Simulation summary

zinc-blende CdTe (space group F-43m) was studied in DFT-r2SCAN, where its cell volume per atom equals 35.0 Å³ per atom. When it is measured, the volume is 34.01 Å³/atom (diffraction).

YGa2AlO6 (space group R3) was studied in MACE-MPA-0+D3(BJ) (machine-learned potential) (remark: without LO-TO splitting), where its highest Γ-point phonon frequency equals 704 cm⁻¹.

ordered Ge₁.₅Si₁.₅N₄ (space group P6̄) ((0001)-plane biaxial strain: -1%) was studied in PBE+D3, where its cell volume per atom equals 11.4 Å³ per atom.

Ge₂SiN₄ (space group R3m) was studied in DFT-PBEsol, where its a-axis length equals 5.709 Å, its c-axis lattice parameter equals 13.97 Å, its mass per unit volume equals 5.796 g/cm³ and its average nearest-neighbor distance equals 1.866 Å.

Within MACE-MPA-0 (machine-learned potential), LiSbSe₂ (space group P3m1) (remark: without LO-TO splitting) is found to have a highest Γ-point phonon frequency of 202 cm⁻¹.

Within DFT-PBEsol, ordered Ta₀.₇₅Nb₀.₂₅SiC₂ (space group I4̄m2) is found to have a density of states within about 0.4 eV of the Fermi energy of 0.524 states/eV per atom.

Within DFT (LDA), NaCl-type potassium iodide (pressure: 4.5 GPa) is found to have a cell volume per atom of 33.3 Å³ per atom. In experiments on KI (Fm-3m) at ambient pressure, the volume is 44.09 Å³/atom (diffraction).

ordered CdS₀.₅Se₀.₅ (space group P3m1) was studied in DFT-PBEsol, where its cell volume per atom equals 26.3 Å³ per atom.

Within DFT-PBEsol, the iron nickel silicide FeNiSi₄ (space group R3̄m) (remark: doubtful: it includes the strain energy of another functional's geometry) is found to have a formation energy of -0.48 eV atom⁻¹.

W6MoN7 (space group Cm) (+0.5% uniaxial strain along [010]) was studied in SevenNet-l3i5 (machine-learned potential), where its strain energy equals 0.241 meV/atom and its uniaxial stress σ (positive in tension) equals 1.489 GPa.

Within DFT-PBEsol, CoCu₂Al₃ intermetallic (space group Fmm2) (pressure: 5 GPa) is found to have a density of states within about 0.2 eV of the Fermi energy of 0.475 states/eV per atom.

titanium orthosilicate (space group P2) was studied in SevenNet-0 (machine-learned potential) (remark: without LO-TO splitting), where its highest Γ-point phonon frequency equals 1126 cm⁻¹.

Within DFT-PBEsol, ScLuO3 (space group R-3c) is found to have a mass per unit volume of 6.888 g/cm³, an average nearest-neighbor distance of 2.008 Å, an a-axis length of 5.595 Å and an average of the 3 shortest interatomic distances from the Sc site of 1.968 Å.

Within DFT-r2SCAN, ordered YSc₀.₅Al₀.₅N₂ (space group Cm) is found to have an average of the 6 shortest interatomic distances from the Al site of 2.280 Å.

Within DFT-PBEsol, CuCr2Se4 (space group Fd-3m) (-0.8% uniaxial strain along [001]) is found to have a cell volume per atom of 19.0 Å³ per atom. In experiments on unstrained CuCr2Se4 (Fd-3m), the volume is 19.72 Å³/atom (293 K, diffraction).

Within SevenNet-0 (machine-learned potential), Ta₅TiC₃Si₃ (space group Cm) is found to have a cell volume per atom of 13.9 Å³ per atom.

ZrSi₃O₈ (space group Fmm2) ((100)-plane biaxial strain: +1.5%) was studied in rigid-ion Morse (force field), where its cell volume per atom equals 21.5 Å³ per atom.

the vanadium niobium oxide VNbO₄ (space group P4̄m2) was studied in DFT-PBEsol (remark: doubtful), where its largest on-site spin moment equals 1.376 μB.

GaAl7P8 (space group Pm) was studied in DFT (LDA), where its reciprocal of the direction-averaged inverse hole effective mass equals 0.397 m_0.

Within PBE+U, the zinc cobalt manganese oxide ZnCo₂Mn₂O₈ (space group C2) is found to have a largest on-site spin moment of 3.780 μB.

high-temperature hexagonal cesium trichlorocuprate(II) (space group P6₃/mmc) (pressure: 2 GPa) was studied in CHGNet 0.3.0 (machine-learned potential), where its cell volume per atom equals 25.0 Å³ per atom. Experiment gives CsCuCl3 (P6122) at ambient pressure a volume of 26.94 Å³/atom (diffraction).

Within DFT-PBEsol, the sodium ytterbium telluride NaYbTe₂ (space group R3̄m) (remark: without LO-TO splitting) is found to have a highest Γ-point phonon frequency of 160 cm⁻¹.

Within PET-MAD-S 1.6 (machine-learned potential), cubic BTO (space group Pm3̄m) (+1% [110] uniaxial strain, lateral dimensions fixed) is found to have a strain energy of 1.283 meV/atom and a uniaxial stress σ (positive in tension) of 3.188 GPa.

Ti₃Co₃Ge₂Si (space group P6̄) was studied in PET-OMat-S (machine-learned potential), where its formation energy equals -0.66 eV atom⁻¹.